DFT results

Na7NbSiSe8 (P1) was studied in DFT (r2SCAN), where its volume equals 26.8 Å³/atom.

MgRh2P2 (P3221) was studied in DFT (r2SCAN), where its volume equals 16.7 Å³/atom.

Within r²SCAN+rVV10, SeS3I (P-1) is found to have a volume of 31.3 Å³/atom.

Within r²SCAN+rVV10, Fe2SnI8 (C2/m) is found to have a volume of 40.3 Å³/atom.

Cr2SeS2 (P1) was studied in DFT (r2SCAN), where its volume equals 18.2 Å³/atom.

Within r²SCAN+rVV10, CsAuO (Cmcm) is found to have a volume of 25.3 Å³/atom. As measured, CsAuO (I4/mmm) has a volume of 26.54 Å³/atom (diffraction).

Hf3CoNi2Ga3 (P-62m) was studied in DFT (r2SCAN), where its volume equals 15.2 Å³/atom.

Within DFT (r2SCAN), YSc2Hf6 (C2/m) (spin-restricted) is found to have a volume of 23.6 Å³/atom.

Within r²SCAN+rVV10, platinum(II) iodide (C2/m) is found to have a volume of 33.6 Å³/atom.

Ba2LuNbO6 (R-3) was studied in hybrid DFT (HSE06), where its volume equals 14.7 Å³/atom.

Within DFT (r2SCAN), orthorhombic Ti3Sn is found to have a volume of 18.0 Å³/atom.

BaH2BO3(OH) (P2_1) was studied in r²SCAN+rVV10, where its volume equals 9.4 Å³/atom.